monoclinic Sb6S4Te5 (C2/m, no. 12), 2D slab, 2-layer slab / HISS+SOC / computed Eg: 0.8 eV
orthorhombic GeSi3 (Pmmn, no. 59), (001) surface plane, 21.9 Å slab, dangling bonds saturated with H / LDA (remark: doubtful: the cell isn't fully relaxed) / computed Eg: 0.6 eV
monoclinic Ir4Al3Sn3 (P2/m, no. 10) / HISS / computed Eg: 0.0 eV
orthorhombic Mg2Zn3S4Se (Imm2, no. 44), (100) surface plane, 7.8 Å thin film / HISS / computed Eg: 4.0 eV
tetragonal Y2Pt2Bi (P4/mbm, no. 127) / AM05 / computed Eg: 0.0 eV
tetragonal Rb2PdH4 (P4_2/mnm, no. 136), (100) surface plane, 5.8 Å thin film / PBEsol+DMFT / computed Eg: 3.4 eV
tetragonal MgAg2Cu (I-4m2, no. 119), (100) surface plane, 3.9 Å thin film / r2SCAN+rVV10 / computed Eg: 0.0 eV
monoclinic RbKSe5 (Cm, no. 8), (010) surface plane, 8.4 Å thin film / HISS / computed Eg: 2.0 eV
Ta2Mo5 (R-3m), (10-11) surface, 7.6 Å film / HSE12s / computed Eg: 0.0 eV
tetragonal Be2SnGeP4 (I-4, no. 82), (100) surface plane, 10.5 Å thin film / HSE06 (remark: doubtful: the cells may differ in a second way, such as a distortion that only some of them made, so their differences needn't come from the stated change) / computed Eg: 1.3 eV
orthorhombic HgZn4Te5 (Imm2, no. 44), (100) surface plane, 4.3 Å thin film / PBEsol / computed Eg: 2.0 eV
cubic CrIr3 (Pm-3m, no. 221) / PBEsol+SOC / computed Eg: 0.0 eV
hexagonal YH3O3 (P6_3/m, no. 176) / PBEsol / computed Eg: 3.8 eV
orthorhombic Y3AlSe2 (Immm, no. 71), (001) surface plane, 19.0 Å thin film / HSE06 / computed Eg: 0.0 eV
NbV5CoRh (Pmm2) / r2SCAN / computed Eg: 0.0 eV
MgZrZn2 (Fm-3m), (110) surface, 6.9 Å film / PBEsol / computed Eg: 0.0 eV
tetragonal Rb2ZrCl4Br2 (I4/m, no. 87), (101) surface plane, 17.9 Å thin film / r2SCAN+rVV10 / computed Eg: 3.7 eV; vs measured: bulk Rb2ZrCl4Br2 (alloy, Fm-3m): optical gap = 3.78 eV (optical band gap)
TiAu2Al (P4/mmm), (110) surface, 6.5 Å film / PBEsol+SOC / computed Eg: 0.0 eV
hexagonal RhCo3 (P6_3/mmc, no. 194), (0001) surface plane, 8.1 Å thin film / HSE06 / computed Eg: 0.0 eV
triclinic MoWO6 (P1, no. 1) / N12 (remark: doubtful) / computed Eg: 2.0 eV
triclinic Co2Pt3NiCuAu (P-1, no. 2) / HSE12 / computed Eg: 0.0 eV
monoclinic Hf2PdSi2 (C2/m, no. 12), (100) surface plane, 8.9 Å thin film / HSE06 / computed Eg: 0.0 eV
hexagonal Li2IrSi3 (P6_3/mmc, no. 194) / HSE12 / computed Eg: 0.0 eV; vs measured: Li2IrSi3 (phase not stated): band gap = 0 eV (a metal, no gap)
tetragonal Ru2PtAl3 (P4/mmm, no. 123), (101) surface plane, 8.6 Å thin film / HSE06 / computed Eg: 0.0 eV
monoclinic Hf4ZrSe10 (C2/m, no. 12), 2D slab, 2-layer slab / r2SCAN+D3(BJ)-ATM / computed Eg: 0.8 eV
tetragonal MgIr4 (I4/m, no. 87), (110) surface plane, 4.3 Å thin film / OFR2 / computed Eg: 0.0 eV
IrNi3B2, (100) film, about 11 Å thick ({111} on the underlying cubic axes) / PBEsol / computed Eg: 0.0 eV
monoclinic Mg2Zn4Se4TeS (Cm, no. 8) / HSE06 / computed Eg: 2.5 eV
Ga2O3 (Pbcn), (100) surface, 7.4 Å film / HISS / computed Eg: 5.1 eV; vs measured: bulk Ga2O3 (β, C2/m): optical gap = 4.7 eV (single crystal, (100) face, UV transmission)
monoclinic BaCa4Te5 (C2/m, no. 12) / r2SCAN / computed Eg: 1.9 eV
tetragonal Pd7GaAs2 (I4/mmm, no. 139) / TM / computed Eg: 0.0 eV
tetragonal USbTe (P4/nmm, no. 129), (100) surface plane, 10.6 Å thin film / LDA / computed Eg: 0.0 eV; vs measured: bulk USbTe (P4/nmm): band gap = 0 eV (a metal, no gap)